Simulation summary

Within PBEsol+D3(BJ), delta-gallium selenide (remark: doubtful: it includes the strain energy of another functional's geometry) is found to have a formation energy of -0.5 eV atom⁻¹. As measured, GaSe (P-6m2) has a formation enthalpy of -0.824 eV/atom (298 K). In6SSe2Te3 in P3m1, #156 was studied in PET-OMat-S+D3(BJ) (machine-learned potential), where its formation energy equals -0.4 eV atom⁻¹. Within PET-OMAD-S (machine-learned potential), Ge4Si4TaTi2Zr in C222, #21 is found to have a formation energy of -0.5 eV atom⁻¹. Within PBE+D4, a 2D sheet of Ga2In2SSe3 (remark: doubtful: it includes the strain energy of another functional's geometry) is found to have a formation energy of -0.4 eV atom⁻¹. 2H-indium arsenide was studied in PBEsol+D3, where its formation energy equals -0.2 eV atom⁻¹. When InAs (zincblende, F-43m) is measured, the formation enthalpy is -57.7 kJ/mol (300 K). Within DFT (LDA), In4NSb3 in P-43m, #215 is found to have a formation energy of 0.1 eV atom⁻¹. Within DFT (PBEsol), As2In3P in Imm2, #44 is found to have a formation energy of -0.2 eV atom⁻¹. Nb3S4Se4Ta in P3m1, #156 was studied in optB88-vdW (remark: doubtful: it includes the strain energy of another functional's geometry), where its formation energy equals -1.0 eV atom⁻¹.